Computed values

PET-OMAD-S (machine-learned potential) predicts that TiMo2 (Fmmm) has an enthalpy of formation of -0.1 eV atom⁻¹. DFT-PBEsol predicts that MgTiRhGa (F-43m) has an elastic modulus C44 of 101.8 GPa and a ν (Hill average) of 0.335. DFT-HSE06 predicts that In4BAs2PSb2 (Cm) has a volume of 27 Å³ per atom. DD-PBE0 predicts that TlCdFI2 (P21/m) has a calculated direct band gap of 3.709 eV. DFT-PBEsol predicts that CaAuAs (Cmcm) has a highest zone-center phonon frequency of the computed cell of 217.9 cm⁻¹. DFT-HSE06 gives RbCdAlBr6 (P312) a calculated direct band gap of 4.506 eV. SCAN predicts that MgMoSe4 (P2/c) has a mean density of states in a window of roughly ±0.4 eV centred on EF of 0.364 states/eV per atom. DFT-PBEsol gives Sc2LaAl9 (R-3m) (remark: without LO-TO splitting) a highest-frequency Γ mode without LO–TO splitting of 437 cm⁻¹. r2SCAN+SOC predicts that HfNbVN3 (Cm) has a mean density of states in a window of roughly ±0.2 eV centred on EF of 0.565 states/eV per atom. OFR2 predicts that TiPdS2 (P-6m2) has an enthalpy of formation of -1.0 eV atom⁻¹. DFT-r2SCAN gives WPd2 (I4/mmm) (remark: doubtful) a bulk resistivity × MFP, directional mean of 30.19 10⁻¹⁶ Ω m² and a resistivity–mean free path product in the basal plane of 31.62 10⁻¹⁶ Ω m². MACE-MPA-0 (machine-learned potential) predicts that La2AlSn (Amm2) has a softest optical mode frequency at q = 0 (negative if unstable) of 75.10 cm⁻¹. MACE-MPA-0 (machine-learned potential) gives In2SeS (R3m) a bulk modulus B0 of 28 GPa. DFT-r2SCAN gives SrCaAlTaO6 (F-43m) an enthalpy of formation of -3.3 eV atom⁻¹. DFT-PBEsol predicts that K2Li2MgZnTe4 (Cm) has an enthalpy of formation of -0.9 eV atom⁻¹. As measured, Ti3C2Si (P63/mmc) has a volume of 12.06 Å³/atom (diffraction). vdW-DF2 predicts that Ti3C2Si (P63/mmc) has a volume of 13 Å³ per atom. DFT-r2SCAN gives trilithium vanadate (C2/m) an enthalpy of formation of -2.4 eV atom⁻¹. r2SCAN+D3(BJ) gives AgSi (P21/m) a volume of 17 Å³ per atom. DFT-r2SCAN gives HfTaMo2C4 (Cmmm) a mean density of states in a window of roughly ±0.2 eV centred on EF of 0.411 states/eV per atom. PET-OMAD-S (machine-learned potential) predicts that TiIrRhGa (I-4m2) has a Hill-averaged shear modulus GH of 94.39 GPa, an E_VRH of 247.2 GPa, an elastic modulus C11 of 314.6 GPa, an elastic modulus C12 of 160.4 GPa, an elastic modulus C13 of 175.9 GPa and an elastic modulus C33 of 290.1 GPa. DFT-PBEsol gives BeSn2ZnTe4 (C2/m) a volume of 25 Å³ per atom. PET-OMat-S (machine-learned potential) gives Co2AlSi2 (P-3m1) an enthalpy of formation of -0.5 eV atom⁻¹. DFT-r2SCAN predicts that Rh4Pt (I4/m) has an enthalpy of formation of 0.0 eV atom⁻¹. DFT-r2SCAN gives HgP2 (Pna21) (+1.5% uniaxial strain along [001]) a longest P bond length in the first coordination shell of 2.570 angstrom and an average lateral strain of -0.452 %.